Calculated properties

revPBE gives Mg1 Pb1 S1 Se1 (R3m, #160) a computed minimum vertical band gap of 1.206 eV.
DFT-PBEsol gives a neutral native Cd interstitial in wurtzite cadmium monosulfide (P63mc, #186) (36-site supercell, μ_Cd at the Cd-rich limit) an E_f of 2.3 eV.
GFN1-xTB (tight binding) predicts that a neutral Si vacancy (site 4 of 7) in Si7C3Ge4 (R3m) (42-atom cell) has an electronic DOS in a window of about ±0.4 eV centered on the Fermi energy of 0.180 states/eV per atom.
DFT-PBE gives an ultrathin sheet of Hf2 S5 Se1 Zr1 (Cm, #8) (1L nanosheet) (remark: doubtful: it includes the strain energy of another functional's geometry) an E_f of -1.6 eV/atom.
RPBE gives pseudocubic cadmium indium selenide a computed largest energy gap near the Fermi level of 1.007 eV and a computed highest occupied to lowest unoccupied eigenvalue gap of 1.007 eV. Experiment gives CdIn2Se4 (P-42m) a band gap of 1.55 eV (photocurrent spectral response in a photoelectrochemical cell).
DFT (LDA) predicts that CuAu-ordered InGaSb2 has a volume per atom of 31 Å3/atom.
mBJ predicts that Cd substituting for Tl in MgTlH3 (Pm-3m) (1 in 8) has a total spin magnetic moment of the cell of 1 Bohr magnetons and a largest single-site spin moment (m_max) of 0.361 Bohr magnetons.
hybrid DFT (HSE06) predicts that an ultrathin sheet of HfS2 (hafnium(IV) sulfide) has an ionization potential (IP) of 6.9 eV.
DFT-PBEsol gives a neutral vacancy on the O sublattice (site 6 of 6) in Ga3 In1 O6 (Cm, #8) (30-atom host supercell, chemical potentials taken from the elemental phases) an E_f of 4.4 eV.
MACE-MPA-0 (machine-learned potential) predicts that a neutral vacancy on the O sublattice (next to 2 Ta) in K2 Nb1 O6 Ta1 (P4mm, #99) (30-atom host supercell, chemical potentials taken from the elemental phases) has an E_f of 5.3 eV.
DFT-PBEsol gives Cd2 Hf1 O6 Ti1 (R3, #146) a calculated density of 7.649 g/cm3, a mean nearest-neighbor separation of 2.019 Å, a length of lattice vector a of 5.435 Å, a c of 13.93 Å, an average bond length from Hf to its 6 closest atoms of 2.079 Å and an average bond length from Ti to its 6 closest atoms of 1.978 Å.
PBE+D3 predicts that a (11-20)-oriented film of C1 Si5 (approximately 7 Å thick, {110} in cubic notation) has an electronic DOS in a window of about ±0.2 eV centered on the Fermi energy of 0.194 states/eV per atom.
DFT (r2SCAN) gives a neutral O interstitial in rock-salt hafnium(III) nitride (Fm-3m, #225) (32 atoms per supercell) an electronic DOS in a window of about ±0.4 eV centered on the Fermi energy of 0.290 states/eV per atom.
DFT (r2SCAN) gives GeSb2Se2Te2 (R-3m) a volume per atom of 27 Å3/atom.
r2SCAN+D3(BJ) gives the (111) face of Th3 Y1 (Pm-3m, #221) (8.6 Å thin film) an electronic DOS in a window of about ±0.2 eV centered on the Fermi energy of 1.421 states/eV per atom.
PBEsol+D3(BJ) gives the (0001) face of corundum-type diindium trioxide (R-3c, #167) (14.6 Å thin film) an ionization potential (IP) of 6.4 eV. When In2O3 (Ia-3) is measured, the ionisation energy is 8.15 eV.